* MgLaNi2In2 [P-3m1, #164]: LDA density of states within about 0.2 eV of the Fermi level 0.775 states/eV per atom
* Sn6GeSi5 [P3m1, #156], (11-20) in-plane biaxial strain of +1.5%, no out-of-plane cell relaxation: r2SCAN energy relative to the unstrained cell 5.389 meV/atom, mean in-plane stress, positive in tension 2.122 GPa
* Co4PdSi5 [P4/m, #83]: HISS density of states within about 0.2 eV of the Fermi level 0.171 states/eV per atom, spin polarisation near the Fermi level -14.04 %, largest spin moment on one atom 0.851 μB
* Fr4Mg2Se3O [Cm, #8]: PBEsol computed band gap 1.70 eV
* GaAl4BP6 [Cm, #8], +3% uniaxial deformation along [010]: evGW0@r2SCAN computed band gap 1.92 eV
* CuBSSe [Cc, #9], external pressure of 4 GPa: HSE06 volume 14.9 Å³ per atom
* OsGa2 [Fddd]: PBEsol formation energy -0.21 eV per atom
* Y6WO12 [R-3, #148], +1% uniaxial deformation along [0001]: PBEsol hole mass (harmonic mean over directions) 2.125 m_e, energy relative to the unstrained cell 0.821 meV/atom, uniaxial stress, positive in tension 2.102 GPa
* Ba3Al2In4 [C2/m, #12], external pressure of 6 GPa: HSE06 computed band gap 0.00 eV
* RbNaTa2O6 [Amm2, #38]: HSE06@PBE computed smallest direct gap 4.132 eV
* Ba4ZrTaRu2O12 [R-3m, #166], ε_biax = +0.5% in the (0001) plane: PBEsol net magnetic moment 0.15 μB per atom
* Ag3BrI2 [Imm2]: r2SCAN hole mass (harmonic mean over directions) 0.547 m_e, shear modulus (Hill average) 4.16 GPa, Young's modulus (Hill average) 11.93 GPa, Poisson's ratio (Hill average) 0.434, longitudinal speed of sound in a polycrystal 2.567 km/s
* MnFe2Si3 [Cmmm, #65], fixed MnFe2Ge3 cell: r2SCAN+rVV10 net magnetic moment 1.01 μB per atom
* Ba2PtPdSn4 [Amm2, #38]: MACE-MPA-0 (machine-learned potential) lowest optical phonon at the zone centre (negative if imaginary) 47.71 cm⁻¹
* CrAl12 [Im-3, #204]: PBEsol density of states within about 0.4 eV of the Fermi level 0.401 states/eV per atom, shear modulus (Hill average) 59.70 GPa, Young's modulus (Hill average) 147.9 GPa, elastic constant C11 174.5 GPa, elastic constant C12 54.31 GPa, elastic constant C44 59.44 GPa
* Bi4SeSTe4 [Pm, #6]: PET-OMAD-S+D3(BJ) (machine-learned potential) lowest optical phonon at the zone centre (negative if imaginary) 37.83 cm⁻¹
* Ca4SnTe5 [I4/mmm]: PET-MAD-S 1.6 (machine-learned potential) elastic constant C44 19.09 GPa, Poisson's ratio (Hill average) 0.239, longitudinal speed of sound in a polycrystal 4.015 km/s, transverse speed of sound in a polycrystal 2.353 km/s, elastic Debye temperature 243.3 K
* Ag2CuAlS4 [I-4, #82]: PET-MAD-S 1.6 (machine-learned potential) lowest optical phonon at the zone centre (negative if imaginary) 45.70 cm⁻¹
* BaCuSO [Pmmm]: vdW-DF3-opt2 volume 20.0 Å³ per atom
* AgInSb [R3m, #160]: LDA (remark: doubtful: it includes the strain energy of another functional's geometry) formation energy 0.16 eV per atom
* GeSi6C3 [R3m, #160]: SCAN+rVV10 density of states within about 0.2 eV of the Fermi level 0.191 states/eV per atom
* Ga5AlP2Sb4 [C2, #5], ε_biax = -2.4% in the (001) plane: PET-MAD-S 1.6 (machine-learned potential) volume 25.0 Å³ per atom
* Ti2ZnN [R-3m, #166], +0.8% uniaxial deformation along [1-100]: PET-MAD-S 1.6 (machine-learned potential) volume 12.9 Å³ per atom
* SrCaTi4O10 [P1, #1]: HSE06 computed smallest direct gap 4.763 eV
* CaN6 [Fddd, #70], ε_biax = -2.4% in the (100) plane: B3PW91 computed band gap 5.01 eV
* C16H20Te2 [P-1, #2]: rVV10 hole mass (harmonic mean over directions) 3.469 m_e, shear modulus (Hill average) 3.87 GPa, Young's modulus (Hill average) 10.54 GPa, Poisson's ratio (Hill average) 0.362
* potassium hexafluorophosphate [R-3, #148]: HISS mean electron effective mass 0.59 electron masses
* PtPdSi4 [R-3m, #166]: r2SCAN+rVV10 (remark: doubtful: it includes the strain energy of another functional's geometry) formation energy -0.29 eV per atom
* VSnGe [P3112, #151]: PBEsol net magnetic moment 0.09 μB per atom
* NiZnC4N4 [P42/mcm, #132], external pressure of 3 GPa: r2SCAN mean electron effective mass 1.51 electron masses
* bismuth disulfide [C2/m, #12]: LDA computed band gap 0.95 eV [expt.: band gap = 1.1 eV (monoclinic high-pressure phase, powder, UV-Vis-NIR spectroscopy)]
* Ir4CuPd3 [Fmm2, #42]: PBEsol volume 14.0 Å³ per atom